Computed values

## CdZn2STe2 (Cm)
MACE-MPA-0 (machine-learned potential) results
bulk modulus: 45 GPa

## orthorhombic TiNbGe$_2$Si$_2$ (F222)
PET-OMAD-S (machine-learned potential) results
bulk modulus: 142 GPa

## diamond-cubic Ge (Fd$\bar{3}$m)
DFT-r2SCAN results
bulk modulus: 73 GPa
experiment: bulk modulus = 77 GPa (298 K)

## tetragonal Hg$_3$SeTe$_2$ (I$\bar{4}$m2), at the lattice parameters of Cd$_3$SeTe$_2$
DFT-PBEsol results
bulk modulus: 49 GPa

## orthorhombic TiCoPtRu (Pmmm)
MACE-MPA-0 (machine-learned potential) results
bulk modulus: 221 GPa

## wurtzite ZnTe (P6$_3$mc)
DFT-PBEsol results
bulk modulus: 51 GPa
experiment: ZnTe (cubic ZnS type, F-43m): bulk modulus = 51 GPa (mean cation polyhedral modulus, equals crystal's by symmetry)

## cubic CsRbSnCl$_6$ (F$\bar{4}$3m)
PET-OMat-S (machine-learned potential) results
bulk modulus: 9 GPa

## hexagonal CrNbSe$_4$ (P$\bar{6}$m2)
rVV10 results
remark: doubtful
bulk modulus: 47 GPa

## cubic RbPbI$_3$
PET-MAD-S 1.6 (machine-learned potential) results
bulk modulus: 17 GPa

## zinc-blende GaBi
PET-OMAD-S (machine-learned potential) results
bulk modulus: 39 GPa

## LuScSi2O7 (C2)
DFT-PBE results
bulk modulus: 149 GPa

## orthorhombic ZrTeO$_4$F$_2$ (Pmmm)
PET-OMAD-S (machine-learned potential) results
bulk modulus: 114 GPa

## trigonal AuPdSnBi (P3m1)
MACE-MPA-0 (machine-learned potential) results
bulk modulus: 76 GPa

## SnCdS2 (P4/mmm)
MACE-MPA-0 (machine-learned potential) results
bulk modulus: 56 GPa

## Li3NbS2Te2 (Cmm2)
PET-OMat-S (machine-learned potential) results
bulk modulus: 23 GPa

## HgSe2 (Pa-3)
WC results
bulk modulus: 65 GPa

## rhombohedral MnZrO$_3$ (R3c)
rigid-ion Morse (force field) results
bulk modulus: 177 GPa

## trigonal MnZnS$_2$ (P$\bar{3}$m1)
PET-OMat-S (machine-learned potential) results
remark: not the ground state
bulk modulus: 78 GPa

## orthorhombic CdHg$_4$Se$_5$ (Imm2)
SevenNet-l3i5 (machine-learned potential) results
bulk modulus: 44 GPa

## hexagonal diamond Si
DFT-PBEsol results
bulk modulus: 94 GPa
experiment: Si (Fd-3m): bulk modulus = 100 GPa (single crystal, 298 K, from single-crystal elastic constants)

## rhombohedral RbPF$_6$ (R$\bar{3}$)
DFT-PBEsol results
bulk modulus: 13 GPa

## thortveitite-type Cd$_2$As$_2$O$_7$
PET-MAD-S 1.6 (machine-learned potential) results
bulk modulus: 104 GPa

## zinc-blende SnGe
MACE-MPA-0 (machine-learned potential) results
bulk modulus: 52 GPa

## hexagonal NbP (P$\bar{6}$m2)
DFT-PBEsol results
bulk modulus: 199 GPa
experiment: NbP (I41md): bulk modulus = 207 GPa (synchrotron XRD in a diamond anvil cell)